formula  symmetry  case  theory  remark  transverse elastic wave velocity in the polycrystal [km s⁻¹]  θD^el [K]  measured
Y₂Sc₂InN₅  #1  P1 order with 63% unlike pairs  MACE-MPA-0 (machine-learned potential)  -  4.538  633.9  -
B₃N₂P  #8  -  rev-vdW-DF2  -  6.290  975.2  -
SiGe  #44  -  PBE  -  3.817  448.0  -
NbW  #65  -  PBE  -  2.399  312.6  -
HfGeO4  Cmmm  -  BLYP  -  3.779  552.5  -
GaAlPBi  #1  -  PET-OMat-S (machine-learned potential)  -  2.281  252.8  -
rock-salt CdTe  -  -  rVV10  -  1.664  180.2  CdTe (F-43m): Debye temperature 162.7 K (single crystal, from elastic constants); CdTe (zincblende, F-43m): transverse speed of sound 1.7 km/s (300 K)
GaAl  #166  -  PBE  -  1.553  202.3  -
YInAlN3  P-3m1  P-3m1 order with 33% unlike pairs  PET-OMAD-S (machine-learned potential)  -  3.728  545.5  -
Si₄GeSn₃  #8  -  LDA  -  2.890  329.6  -
HfS₂  #205  -  PBE+D3(BJ)  -  2.474  303.4  -
Cu₂HgSiTe₄  #40  -  LDA  -  1.875  208.3  -
AlN  #225  -  PBEsol  -  7.452  1206  AlN (P63mc): Debye temperature 988 K (300 K); AlN (wurtzite, P63mc): transverse speed of sound 6333 m/s
Al₄Sb₂AsP  #111  -  PBE  -  3.085  344.6  -
Ge3Si3N8  R-3m  -  PBEsol  -  6.160  970.0  -
hcp Al  P63/mmc  started as hcp  PBE  -  2.863  377.3  Al (Fm-3m): Debye temperature 428 K (low-temperature value); Al (phase not stated): transverse speed of sound 3.04 km/s (rolled, isotropic)
A15 V₃Si  #223  -  PBEsol  doubtful  2.366  344.1  transverse speed of sound 3.82 km/s (by ultrasound), Debye temperature 530 K
In₃Pb  #65  -  WC  -  0.684  77.11  -
Li₃As  #221  -  PBEsol  -  2.651  354.9  -
Au  -  -  PBE+D3  -  1.018  133.8  transverse speed of sound 1200 m/s (293 K, hard drawn), Debye temperature 170 K (fcc)
Fe₃CoB₄  #20  -  PET-OMat-S (machine-learned potential)  -  4.352  723.4  -
Cs2AgInBr3Cl3  Cmcm  -  PET-OMAD-S (machine-learned potential)  -  1.592  169.8  -
TiSi  #65  -  PBE  -  3.314  452.0  -
AgCd2AlTe4  Amm2  -  MACE-MPA-0 (machine-learned potential)  -  1.486  153.0  -